Simulation summary

YScAlN$_3$ (space group P3m1, No. 156) was studied in PET-MAD-S 1.6 (machine-learned potential), where its second-order elastic constant C$_{44}$ equals 129.3 GPa. Within MACE-MPA-0 (machine-learned potential), ordered In$_{0.5}$Ga$_{0.5}$AlO$_3$ (space group R3, No. 146) is found to have a second-order elastic constant C$_{44}$ of 85.75 GPa, a ν$_{VRH}$ of 0.291, a polycrystalline longitudinal sound velocity of 7.629 km/s, a polycrystalline transverse sound velocity of 4.140 km/s and an elastic-constant Debye temperature T$_D$ of 637.3 K. ordered InTe$_{0.5}$Se$_{0.5}$ (space group R3m, No. 160) was studied in PET-OMat-S+D3(BJ) (machine-learned potential), where its second-order elastic constant C$_{44}$ equals 9.00 GPa and its ν$_{VRH}$ equals 0.291. MoRu$_2$Al (space group Fm-3m, No. 225) was studied in PBEsol, where its second-order elastic constant C$_{44}$ equals 119.8 GPa. CoPtNi (space group P3m1, No. 156) was studied in EAM (force field), where its second-order elastic constant C$_{44}$ equals 53.83 GPa, its ν$_{VRH}$ equals 0.360, its polycrystalline longitudinal sound velocity equals 4.317 km/s, its polycrystalline transverse sound velocity equals 2.019 km/s and its elastic-constant Debye temperature T$_D$ equals 293.9 K. In3Ga2As3Sb2 (space group R3m) was studied in PET-OMat-S+D3(BJ) (machine-learned potential), where its second-order elastic constant C$_{44}$ equals 21.76 GPa, its ν$_{VRH}$ equals 0.294, its empirical-model Hv equals 3.646 GPa, its polycrystalline longitudinal sound velocity equals 3.877 km/s, its polycrystalline transverse sound velocity equals 2.094 km/s and its elastic-constant Debye temperature T$_D$ equals 227.2 K. In$_2$MnFeO$_6$ (space group P-6m2, No. 187) was studied in MACE-MPA-0 (machine-learned potential) (remark: not the ground state), where its second-order elastic constant C$_{44}$ equals 76.11 GPa. MgSiO3 (space group R3c) was studied in rigid-ion Morse (force field), where its second-order elastic constant C$_{44}$ equals 77.34 GPa, its ν$_{VRH}$ equals 0.305, its polycrystalline longitudinal sound velocity equals 9.423 km/s, its polycrystalline transverse sound velocity equals 4.991 km/s and its elastic-constant Debye temperature T$_D$ equals 801.5 K. In the lab, MgSiO3 (Pbca) shows a Poisson's ratio of 0.215 (295 K, Voigt-Reuss-Hill average of measured elastic constants). In the lab, MgSiO3 (enstatite, Pbca) shows a Debye temperature of 731 K (from elastic constants, from room-temperature mean sound velocity). In the lab, MgSiO3 (perovskite, Pnma) shows a longitudinal speed of sound of 11.1 km/s (298 K) and a transverse speed of sound of 6.58 km/s (298 K). Within PBEsol, ordered CdIn$_{0.5}$Ga$_{1.5}$O$_4$ (space group R-3m, No. 166) is found to have a second-order elastic constant C$_{44}$ of 46.70 GPa, a highest phonon frequency at q = 0 for the cell used in the calculation of 656.5 cm⁻¹, a ν$_{VRH}$ of 0.349, a polycrystalline longitudinal sound velocity of 5.911 km/s, a polycrystalline transverse sound velocity of 2.848 km/s and an elastic-constant Debye temperature T$_D$ of 415.6 K. InAlO$_3$ (space group R-3c, No. 167) was studied in SevenNet-l3i5 (machine-learned potential), where its second-order elastic constant C$_{44}$ equals 86.59 GPa, its highest phonon frequency at q = 0 for the cell used in the calculation equals 697.2 cm⁻¹, its ν$_{VRH}$ equals 0.341, its polycrystalline longitudinal sound velocity equals 6.407 km/s, its polycrystalline transverse sound velocity equals 3.148 km/s and its elastic-constant Debye temperature T$_D$ equals 484.4 K. defect stannite HgIn$_2$Te$_4$ was studied in PET-OMAD-S (machine-learned potential), where its second-order elastic constant C$_{44}$ equals 17.99 GPa, its ν$_{VRH}$ equals 0.281, its polycrystalline longitudinal sound velocity equals 2.666 km/s, its polycrystalline transverse sound velocity equals 1.470 km/s and its elastic-constant Debye temperature T$_D$ equals 150.4 K. In experiments on it, the C44 is 21.4 GPa (defect stannite, single crystal, 77 K or room temperature, ultrasonic pulse superposition). Within PBEsol, Sc4InN5 (space group I4/mmm) is found to have a second-order elastic constant C$_{44}$ of 146.3 GPa. B$_2$NP (space group R3m, No. 160) was studied in PBEsol, where its second-order elastic constant C$_{44}$ equals 179.0 GPa. Pb3S2Se (space group I4/mmm) was studied in PBEsol, where its second-order elastic constant C$_{44}$ equals 17.68 GPa, its ν$_{VRH}$ equals 0.272, its polycrystalline longitudinal sound velocity equals 3.515 km/s, its polycrystalline transverse sound velocity equals 1.968 km/s and its elastic-constant Debye temperature T$_D$ equals 218.7 K. wurtzite CdS was studied in Stillinger-Weber (force field), where its second-order elastic constant C$_{44}$ equals 39.03 GPa, its ν$_{VRH}$ equals 0.222, its polycrystalline longitudinal sound velocity equals 4.915 km/s, its polycrystalline transverse sound velocity equals 2.939 km/s and its elastic-constant Debye temperature T$_D$ equals 331.9 K. Experimentally, it has a C44 of 14.87 GPa (hexagonal, single crystal, 298 K), a Poisson's ratio of 0.38 (hexagonal, polycrystal, 293 K), a longitudinal speed of sound of 4.5 km/s (300 K), a transverse speed of sound of 1800 m/s (hexagonal, point group 6mm, single crystal, shear mode) and a Debye temperature of 219 K (wurtzite, 0 K). Ag2HgSiTe4 (space group I-42m) was studied in MACE-MPA-0 (machine-learned potential), where its second-order elastic constant C$_{44}$ equals 16.46 GPa, its ν$_{VRH}$ equals 0.349, its polycrystalline longitudinal sound velocity equals 2.912 km/s, its polycrystalline transverse sound velocity equals 1.401 km/s and its elastic-constant Debye temperature T$_D$ equals 146.5 K. Within Stillinger-Weber (force field), ordered Hg$_{0.2}$Zn$_{0.8}$Se$_{0.6}$Te$_{0.4}$ (space group R3m, No. 160) is found to have a second-order elastic constant C$_{44}$ of 20.56 GPa. HfMoN$_2$ (space group P-6, No. 174) was studied in PET-OMat-S (machine-learned potential), where its second-order elastic constant C$_{44}$ equals 147.1 GPa and its ν$_{VRH}$ equals 0.289. Within SevenNet-l3i5 (machine-learned potential), GaSc2AlO6 (space group R3) is found to have a second-order elastic constant C$_{44}$ of 75.90 GPa, a highest phonon frequency at q = 0 for the cell used in the calculation of 654.3 cm⁻¹ and an enthalpy of mixing ΔH$_{mix}$ from the R3 end members GaAl$_3$O$_6$ and GaSc$_3$O$_6$ of 19.45 meV per atom. ordered Ga$_{0.5}$Al$_{0.5}$P (space group P-4m2, No. 115) was studied in LDA, where its second-order elastic constant C$_{44}$ equals 66.82 GPa, its ν$_{VRH}$ equals 0.254, its polycrystalline longitudinal sound velocity equals 6.934 km/s, its polycrystalline transverse sound velocity equals 3.980 km/s and its elastic-constant Debye temperature T$_D$ equals 485.9 K. Ti$_2$PdZn (space group P4mm, No. 99) was studied in PET-OMat-S (machine-learned potential), where its second-order elastic constant C$_{44}$ equals 86.46 GPa, its ν$_{VRH}$ equals 0.315, its polycrystalline longitudinal sound velocity equals 5.252 km/s, its polycrystalline transverse sound velocity equals 2.729 km/s and its elastic-constant Debye temperature T$_D$ equals 363.3 K. Within PBE, PbCdTe$_2$ (space group R-3m, No. 166) is found to have a second-order elastic constant C$_{44}$ of 19.88 GPa. Within LDA, BaGaO$_2$F (space group P4/mmm, No. 123) is found to have a second-order elastic constant C$_{44}$ of 87.73 GPa, a ν$_{VRH}$ of 0.256, a polycrystalline longitudinal sound velocity of 6.248 km/s, a polycrystalline transverse sound velocity of 3.580 km/s and an elastic-constant Debye temperature T$_D$ of 512.2 K. ordered Hg$_{0.5}$Zn$_{0.5}$Se$_{0.5}$Te$_{0.5}$ (space group P3m1, No. 156) was studied in PBEsol (remark: doubtful), where its second-order elastic constant C$_{44}$ equals 14.75 GPa, its ν$_{VRH}$ equals 0.349, its polycrystalline longitudinal sound velocity equals 3.260 km/s, its polycrystalline transverse sound velocity equals 1.568 km/s and its elastic-constant Debye temperature T$_D$ equals 172.3 K.